Calculated properties

the Co2Ag3Cu (11-20) surface in P3m1, #156 (5.4 Å slab) was studied in EAM (force field), where its surface energy γ equals 1.28 J/m2. the ZrCuGa (010) surface in Pnma, #62 (8.3 Å slab) was studied in DFT-LDA, where its WF equals 4.58 eV. Within sX-LDA, the Be2Zn3Se5 (11-20) surface in R3m, #160 (5.8 Å slab) is found to have a calculated Eg (direct) of 2.811 eV. Mo substituting for Ir (site 1 of 2) in FeIr3 in P4/mmm (1 in 24) was studied in HSE06 hybrid DFT (remark: doubtful: the cell isn't fully relaxed), where its electronic DOS in a window of about ±0.4 eV centered on the Fermi energy equals 0.672 states/eV per atom, its total spin magnetic moment of the cell equals 0.003 μB and its maximum local spin moment equals 3.664 μB. Within HSE06 hybrid DFT, Pb4CdS3Se2 in R3m, #160 is found to have a formation enthalpy of -0.58 eV atom⁻¹. Within r2SCAN+D3(BJ), a sheet of LiInI4O12 in P-1, #2 (thickness 1 layer) is found to have a calculated VBM–CBM gap of 3.78 eV. Experiment gives bulk LiInI4O12 (P-1) a band gap of 4.27 eV (optical diffuse reflectance). Within SCAN+rVV10, La3Ni2Au2 in P-1 is found to have an electronic DOS in a window of about ±0.4 eV centered on the Fermi energy of 0.707 states/eV per atom. the HfZr3Nb (010) surface in P-1, #2 (7.0 Å slab) was studied in HSE06 hybrid DFT, where its WF equals 3.78 eV. the ZrS2 (001) surface in Fd-3m, #227 (7.7 Å slab) was studied in HISS (remark: doubtful: it includes the strain energy of another functional's geometry), where its surface energy γ equals 0.58 J/m2. Within HSE06 hybrid DFT, Cs2RbI3 in Immm is found to have a calculated Eg (direct) of 4.811 eV. V7Pt in I4/mmm, #139 was studied in HSE06 hybrid DFT, where its calculated VBM–CBM gap equals 0.00 eV. A neutral V(Y) center (next to 3 Te) in Y7Au2Te2 in Imm2, #44 (periodic cell with 33 atoms) was studied in HSE06 hybrid DFT, where its electronic DOS in a window of about ±0.4 eV centered on the Fermi energy equals 0.724 states/eV per atom. the CoNi5 (001) surface in P2/m, #10 (12.0 Å slab) was studied in vdW-DF-cx, where its electronic DOS in a window of about ±0.2 eV centered on the Fermi energy equals 1.433 states/eV per atom, its spin polarization around the Fermi energy equals -76.45 % and its maximum local spin moment equals 1.708 μB. Within r2SCAN meta-GGA, the (11-20) surface of Hf2CSb in R-3m (8.5 Å film) is found to have a nearest-neighbor distance averaged over all atoms of 2.414 Å, a distance between the top and bottom atomic planes of the slab of 7.621 Å and a minimum distance between any two atoms of 2.158 Å. Within r2SCAN meta-GGA, a K(Sr) center in antiperovskite Sr3SnO in Pm-3m, #221 (1 of 21 replaced) is found to have a lattice constant a of 5.150 Å, an average of the 2 shortest interatomic distances from the doping site of 2.719 Å and a relative change in mean atomic volume of 0.224 %. The (010) surface of Rh2Si in Pnma (7.8 Å film) was studied in HSE06 hybrid DFT, where its electronic DOS in a window of about ±0.2 eV centered on the Fermi energy equals 0.532 states/eV per atom.